Calculated properties

Calculations on PbSiSn (C2/m) with DFT-LDA (remark: without LO-TO splitting) yield a top zone-centre optical mode of 455 cm-1.

Calculations on hexagonal close-packed Os ((11-20) biaxial strain, ε∥ = +3%, ε⊥ = 0) with DFT-LDA (remark: without LO-TO splitting) yield a top zone-centre optical mode of 175 cm-1.

Calculations on FeLaO4Zn (R3m) with PET-OMat-S (machine-learned potential) (remark: without LO-TO splitting) yield a top zone-centre optical mode of 635 cm-1.

With PET-MAD-S 1.6 (machine-learned potential), we obtain for GeSeSnTe (Pmm2) (+0.75% (001) biaxial strain) (remark: without LO-TO splitting) a top zone-centre optical mode of 168 cm-1.

Calculations on F6Rb2Ti (P-3m1) (in the unit cell of Rb2HfF6) with GGA-PBE (remark: without LO-TO splitting) yield a top zone-centre optical mode of 556 cm-1.

With DFT-LDA, we obtain for 1T-Se2Ti (P-3m1) (remark: without LO-TO splitting) a top zone-centre optical mode of 315 cm-1.

With PET-OMat-S (machine-learned potential), we obtain for ordered MnS0.5Te0.5 (R-3m) (remark: without LO-TO splitting) a top zone-centre optical mode of 233 cm-1.

Calculations on KLiH2S2 (P-4m2) (at 16 GPa) with PET-OMAD-S (machine-learned potential) (remark: without LO-TO splitting) yield a top zone-centre optical mode of 2360 cm-1.

Calculations on AlLaO4Sr (I4mm) with r²SCAN (remark: without LO-TO splitting) yield a top zone-centre optical mode of 666 cm-1.

In experiments on unstrained TiO2 (P42/mnm), the highest zone-centre phonon is 828 cm⁻¹ (300 K, polarised Raman). Calculations on TiO2 (P42/mnm) (on the lattice of VO2) with PET-OMAD-S (machine-learned potential) (remark: without LO-TO splitting) yield a top zone-centre optical mode of 884 cm-1.

With SevenNet-l3i5 (machine-learned potential), we obtain for MoN2Ti (P6_3/mmc) (pressure: 4 GPa) (remark: without LO-TO splitting) a top zone-centre optical mode of 581 cm-1.

With MACE-MPA-0 (machine-learned potential), we obtain for C4HfSi3 (P3m1) (remark: without LO-TO splitting) a top zone-centre optical mode of 778 cm-1.

In experiments on BaO3Ti (tetragonal perovskite, P4mm), the highest zone-centre phonon is 520 cm⁻¹ (powder, 300 K, Raman spectroscopy). With GGA-PBEsol, we obtain for cubic BaO3Ti (remark: without LO-TO splitting) a top zone-centre optical mode of 464 cm-1.

Calculations on AsGaInSb (R3m) (pressure: 4 GPa) with PET-OMat-S (machine-learned potential) (remark: without LO-TO splitting) yield a top zone-centre optical mode of 252 cm-1.

With GGA-PBE, we obtain for pyrochlore Lu2O7Zr2 (remark: without LO-TO splitting) a top zone-centre optical mode of 763 cm-1.

Calculations on ordered Hf0.25Zr0.75S2 (P-4m2) with MACE-MPA-0 (machine-learned potential) (remark: without LO-TO splitting) yield a top zone-centre optical mode of 330 cm-1.

Calculations on ordered Cd0.5Zn0.5O (P3m1) (ε_[0001] = -3%, uniaxial) with SevenNet-l3i5 (machine-learned potential) (remark: without LO-TO splitting) yield a top zone-centre optical mode of 524 cm-1.

Experiment gives AsIn (P63mc) a highest zone-centre phonon of 217.2 cm⁻¹ (nanostructure, 78 K, Raman scattering). With r²SCAN, we obtain for 2H-AsIn (remark: without LO-TO splitting) a top zone-centre optical mode of 212 cm-1.

Calculations on LiMg2Pt (Fm-3m) (-1% (001) biaxial strain) with GGA-PBE (remark: without LO-TO splitting) yield a top zone-centre optical mode of 393 cm-1.

With PET-OMat-S (machine-learned potential), we obtain for O5SnW (I4mm) (remark: without LO-TO splitting) a top zone-centre optical mode of 985 cm-1.

With GGA-PBEsol, we obtain for KH (Fm-3m) (remark: without LO-TO splitting) a top zone-centre optical mode of 482 cm-1.

With GGA-PBEsol, we obtain for SSeSn3Te (P3m1) (remark: without LO-TO splitting) a top zone-centre optical mode of 191 cm-1.

Calculations on ordered Sn0.125Si0.875 (Amm2) with DFT-LDA (remark: without LO-TO splitting) yield a top zone-centre optical mode of 498 cm-1.

Calculations on Ag2As3CsIn2 (P-4m2) (+1.5% (001) biaxial strain) with GGA-PBEsol (remark: without LO-TO splitting) yield a top zone-centre optical mode of 186 cm-1.